Computed values

WC-type niobium nitride (P-6m2, no. 187), at 7.5 GPa / r²SCAN / mean atomic volume: 10.6 Å³ per atom [expt.: NbN (P-6m2) at ambient pressure: volume 10.44 Å³/atom (diffraction)]
Pt5Rh (C2/m, no. 12) / HSE03 / mean atomic volume: 14.9 Å³ per atom
CuAlBaAs2 (I-4m2, no. 119) / HSE06 / mean atomic volume: 22.2 Å³ per atom
Ti2SiO6 (P-31m) / revTPSS / mean atomic volume: 9.3 Å³ per atom
InCa3O (Pm-3m, no. 221) / SevenNet-0 (machine-learned potential) / mean atomic volume: 23.1 Å³ per atom
SnPbMg2SeTe3 (Pm) / HSE06 / mean atomic volume: 33.4 Å³ per atom
HfZr2C3 (P3m1), -0.8% biaxial strain in the (0001) plane / PBEsol / mean atomic volume: 15.8 Å³ per atom
YKS2 (R-3m, no. 166), (11-20) plane strained biaxially by -1% / WC / mean atomic volume: 24.8 Å³ per atom [expt.: unstrained YKS2 (R-3m): volume 25.54 Å³/atom (293 K, diffraction)]
Ba3SiSe5 (I4/mcm, no. 140) / r²SCAN / mean atomic volume: 30.5 Å³ per atom
Al3CuPd2 (P-3m1, no. 164) / rSCAN / mean atomic volume: 13.8 Å³ per atom
IrZr5 (Cmmm, no. 65) / r²SCAN / mean atomic volume: 20.6 Å³ per atom
MgSrBaAs2 (Cmc21, no. 36), at 0.5 GPa / MACE-MPA-0 (machine-learned potential) / mean atomic volume: 30.3 Å³ per atom
elpasolite CuKCs2F6, (111) plane strained biaxially by -1.6% / PBEsol / mean atomic volume: 17.5 Å³ per atom
Ca2S5O (C2) / Hartree-Fock / mean atomic volume: 24.5 Å³ per atom
Ge2Sn3 (R3m) / HSE06 / mean atomic volume: 30.0 Å³ per atom
AlZrSe (P4/nmm, no. 129) / HSE06 / mean atomic volume: 19.6 Å³ per atom
KCs3S2 (P-4m2, no. 115) / SevenNet-l3i5+D3(BJ) (machine-learned potential) / mean atomic volume: 42.1 Å³ per atom
MgNaRbO2 (C2/c, no. 15), (001) plane strained biaxially by +1.5% / r²SCAN / mean atomic volume: 16.1 Å³ per atom
Lu2S3 (Pnma) / PET-OMat-S+D3(BJ) (machine-learned potential) / mean atomic volume: 19.6 Å³ per atom
GeSbTe3 (P21/m), at 1 GPa / rVV10 / mean atomic volume: 31.1 Å³ per atom
magnesium hafnate (C2/m, no. 12) / PBEsol / mean atomic volume: 12.5 Å³ per atom
AlMo2C MAX phase / LDA / mean atomic volume: 12.7 Å³ per atom
AlCuNiNb (F-43m, no. 216) / HSE06 / mean atomic volume: 13.5 Å³ per atom
ZnPt6Sb (Fm-3m, no. 225) / r²SCAN / mean atomic volume: 15.6 Å³ per atom